formula; space group; case; method; remark; result; expt.
ScTlS2; P6_3/mmc; -; hybrid DFT (HSE06); -; computed bandgap energy 1.46 eV; band gap 1.51 eV (optical)
KFeSe2; C2/c; -; DFT (r2SCAN); -; largest local spin magnetic moment μ_spin 3.335 μ_B; ordered moment 3 μB (powder, for Fe, neutron diffraction)
PdNi3Si4; Pm; -; DFT (PBEsol); -; "a 5.246 Å; lattice parameter b 3.353 Å; unit-cell edge length c 5.693 Å"; -
ZrSiC2; P6_3mc; (11-20) slab, 6.6 Å thick film; optB88-vdW; -; EA 2.72 eV; -
ordered GaTe0.25Se0.25S0.5; P3m1; Sb on the Se site (SbSe), 1-in-4 replacement; PET-OMat-S (machine-learned potential); doubtful: it includes the strain energy of another functional's geometry; substitutional energy 1.86 eV; -
Ba2FeTaO6; P4/mmm; -; DFT (PBEsol); -; heat of formation -2.65 eV/atom; -
CsBaI3; Pnma; -; WC; -; computed minimum direct energy gap 4.017 eV; -
FeCo2; P-3m1; (0001) slab, 18.5 Å thick film; DFT (PBE); -; "average nearest-neighbor distance ⟨dNN⟩ 2.496 Å; film thickness measured between the outermost atomic centers 16.46 Å; minimum nearest-neighbour distance 2.480 Å"; -